When wurtzite zinc sulfide (space group P63mc, #186) (shear strain of +2.4% between the [1-100] and [11-20] directions) is calculated with HSE, the calculated smallest direct gap is 3.304 eV, the hole mass (harmonic mean over directions) is 0.510 m_e, the energy relative to the unstrained cell is 1.156 meV/atom and the shear stress is 0.802 GPa. As measured, unstrained ZnS (2H, P63mc) has a band gap of 3.91 eV (2 K, gap at Gamma). As measured, unstrained ZnS (P63mc) has a hole mass of 0.49 m_e (in the basal plane, top). When CeAsSb (space group P4/nmm, #129) is calculated with GGA-PBEsol, the elastic constant C44 is 34.48 GPa, the Poisson's ratio (Hill average) is 0.266, the longitudinal speed of sound in a polycrystal is 4.258 km/s, the transverse speed of sound in a polycrystal is 2.406 km/s and the elastic Debye temperature is 274.5 K. When Al4PtSi (space group P4/mmm, #123) is calculated with PET-OMat-S (machine-learned potential), the lowest optical phonon at the zone centre (negative if imaginary) is 119.2 cm⁻¹. We ran TPSS on TiAu4 (space group I4/m) and found that its density of states within about 0.2 eV of the Fermi level is 0.694 states/eV per atom. When Ni3FeMn4 (space group Pmmm, #47) (uniaxial strain ε = +1% along [010]) is calculated with SevenNet-0 (machine-learned potential), the energy relative to the unstrained cell is 0.575 meV/atom and the uniaxial stress, positive in tension is 1.543 GPa. When Gd4Rb3CsO8 (space group R-3m, #166) is calculated with r²SCAN, the energy of formation is -2.85 eV/atom. We ran GGA-PBEsol on LuPo (space group R-3m) and found that its energy of formation is -0.71 eV/atom. We ran HISS+SOC on XeF3 (space group P21/c, #14) and found that its calculated smallest direct gap is 5.020 eV. We ran GGA-PBEsol on Sn3HfO8 (space group Cmmm, #65) (-2.25% (100) biaxial strain, out-of-plane dimension fixed) and found that its static permittivity is 13.9. When NiSi2P3 (space group Cm) (Cm order) is calculated with MACE-MPA-0 (machine-learned potential), the shear modulus (Hill average) is 33.73 GPa, the Young's modulus (Hill average) is 90.81 GPa, the highest zone-centre vibration of the computed cell is 421.9 cm⁻¹, the energy relative to the Imm2 order is 31.22 meV/atom, the Poisson's ratio (Hill average) is 0.346 and the longitudinal speed of sound in a polycrystal is 6.553 km/s. When K2GeF6 (space group P-3m1) (+1.2% biaxial strain in the (0001) plane) is calculated with vdW-DF-cx, the volume is 14.9 Å³/atom. As measured, unstrained K2GeF6 (P-3m1) has a volume of 14.13 Å³/atom (diffraction). When Al2TeSe2 (space group P1, #1) is calculated with MGGAC, the mean electron mass is 0.41 m_e. When SnNa2MgTe4 (space group I-4, #82) is calculated with DFT-LDA, the mean electron mass is 0.59 m_e. When CdHgS2 (space group R3m) (+1.5% biaxial strain in the (10-10) plane, other dimensions held) is calculated with HSE, the calculated smallest direct gap is 0.997 eV, the energy relative to the unstrained cell is 4.655 meV/atom and the mean in-plane stress, positive in tension is 1.889 GPa. When Ni2PtRu6 (space group P-3m1, #164) (at 6 gigapascals) is calculated with r²SCAN+SOC, the density of states within about 0.2 eV of the Fermi level is 1.206 states/eV per atom. We ran PET-OMat-S (machine-learned potential) on IrCr8 (space group I4/mmm, #139) (uniaxial strain ε = +1.5% along [001]) and found that its volume is 12.1 Å³/atom.